Calculated properties

| Compound | Space group | Case | Functional | Mean atomic volume [A^3/atom] | measured |
|---|---|---|---|---|---|
| KLaS2 | R-3m | uniaxial [1-100] strain of -1.5% | revTPSS | 29.0 | unstrained KLaS2 (R-3m): volume 28.79 Å³/atom (300 K, diffraction) |
| LuAl | Pm-3m | - | SCAN+rVV10 | 20.6 | - |